trigonal Al11As4MgN8 (P3m1), far pair; LDA; N(E) within ~0.4 eV of EF 0.083 states/eV per atom
hexagonal AlGaLa (P63/mmc), substitutional Ge impurity at the Al site, 1 in 8; rev-vdW-DF2; N(E) within ~0.4 eV of EF 0.551 states/eV per atom
orthorhombic TaW14Zr (Cmmm), neutral vacant W site (site 3 of 6), 32-atom cell; HSE06; N(E) within ~0.4 eV of EF 0.398 states/eV per atom
PtGaGe (F-43m), (110) surface, 4.2 Å film; r²SCAN+SOC; WF 4.69 eV
rhombohedral CsHSe (R3m), substitutional Sb impurity at the Se site, 1 in 16; LDA (remark: doubtful: it includes the strain energy of another functional's geometry); energy of substitution 2.54 eV
cubic BaZrO3 (Pm-3m), P substituting for O, 4.17% P; HSE06; calculated widest band gap in the vicinity of the Fermi level 1.440 eV; calculated E_LUMO − E_HOMO 1.292 eV; total spin magnetic moment of the cell 1 μB; largest atomic spin magnetic moment 0.473 μB; vs experimental value: undoped BaZrO3 (perovskite, Pm-3m): band gap 5.0 eV (powder, optical spectroscopy)
monoclinic As2BRb3(110) slab (C2/c), 13.0 Å film; PBEsol; CBM depth below vacuum 1.54 eV
hexagonal AsC2Hf4S (P-6m2); r2SCAN; a-axis lattice constant 3.407 Å; unit-cell parameter c 12.20 Å; volumetric mass density 11.44 g cm⁻³; mean nearest-neighbor separation 2.403 Å; shortest nearest-neighbor distance 2.298 Å